Simulation summary

formula  symmetry  system  functional  remark  result  experiment
trigonal zinc silicon nitride (ZnSiN2)  P3m1, #156  at 5 GPa  LDA  -  relative enthalpy ΔH vs. the R3m polymorph 6.35 meV atom⁻¹  -
monoclinic In3GaN4  Pm, #6  +2% biaxial strain in the (010) plane  GFN1-xTB (tight binding)  -  atomic volume 16.4 Å3/atom  -
orthorhombic TaTiSi4  Amm2, #38  -  MS2  -  density of electronic states g(E) within roughly 0.2 eV on either side of the Fermi level 0.415 states/eV per atom  -
orthorhombic In3GaAs4  Pmm2, #25  -  r2SCAN+rVV10  -  isotropic aggregate V_S 2.405 km s⁻¹; Debye temperature derived from elastic moduli 267.1 K  -
14H-silicon carbide  -  +1.6% biaxial strain in the (0001) plane, other dimensions held  PBE+D3(BJ)  -  harmonic average of the effective mass of holes over crystal directions 0.504 m₀  unstrained SiC (6H, P63mc): hole mass = 1 m_e (single overall value)
trigonal Zr3Mo3C2N4  P3m1, #156  -  PET-MAD-S 1.6 (machine-learned potential)  -  atomic volume 11.5 Å3/atom  -
tetragonal BaSrScNbO6  P4/nmm, #129  -2.4% uniaxial strain along [110]  PBE  -  atomic volume 13.9 Å3/atom  -
AlIn3Sb2As2  Pm  -  PET-OMAD-S (machine-learned potential)  -  lowest zone-centre optic mode frequency (negative when imaginary) 41.21 cm-1  -
cubic lead titanate  -  started as Pmmm  PBE  doubtful: it includes the strain energy of another functional's geometry  E_f -2.24 eV/atom  PbTiO3 (P4mm): formation enthalpy = -1194 kJ/mol (298 K, Kubaschewski's thermochemical tables)
orthorhombic YVB4  Pbam, #55  -  PBE  -  calculated E_g sampled on the k-grid (possibly larger than the full-zone gap, set to 0 when less than 0.1 eV) 0.00 eV  -
monoclinic HfZrBr4Cl4  P2, #3  +1.5% uniaxial strain along [100]  HSE06@PBE  -  calculated energy gap 4.34 eV  -
GdHgCd  P63/mmc  -  MACE-MPA-0 (machine-learned potential)  without LO-TO splitting  maximum zone-center phonon frequency (no LO-TO splitting) 136 cm-1  -